Computed values

Q: What does GGA-PBEsol give for ordered Ge0.25Si0.75O2 (P312)?
A: The calculated minimum direct band gap is 4.611 eV.

Q: What does PBE+D3(BJ) give for W2MoS3Se3 (Cm) (+0.8% biaxial strain in the (001) plane)?
A: The calculated minimum direct band gap is 1.501 eV.

Q: What does LDA give for YTaS4 (C2/c)?
A: The calculated minimum direct band gap is 0.662 eV.

Task: estimate the HSE result for Sb2TeSe (P3m1) (on the lattice of Bi2TeSe) (remark: doubtful: the gap is so narrow that the bands may be crossed or inverted).
Answer: calculated minimum direct band gap 0.100 eV

Q: What does GGA-PBE give for LaAlO3 (Cm)?
A: The calculated minimum direct band gap is 3.561 eV.
As measured, LaAlO3 (perovskite, R-3c) has a band gap of 5.6 eV.

Task: estimate the LDA result for β-tridymite SiO2 (P63/mmc) (+1.6% biaxial strain in the (10-10) plane).
Answer: calculated minimum direct band gap 6.255 eV
Measurements on unstrained SiO2 (P42/mnm) find an optical gap of 8.75 eV (single crystal, 290 K, optical absorption threshold).

Task: estimate the PBE+D3(BJ) result for InS (C2/m).
Answer: calculated minimum direct band gap 1.414 eV
When InS (Pnnm) is measured, the smallest direct gap is 2.44 eV (single crystal, 300 K, optical measurements).

Task: estimate the BLYP+D3(BJ) result for KLaSn2O6 (P4/mmm) (+1.5% (110) biaxial strain).
Answer: calculated minimum direct band gap 1.031 eV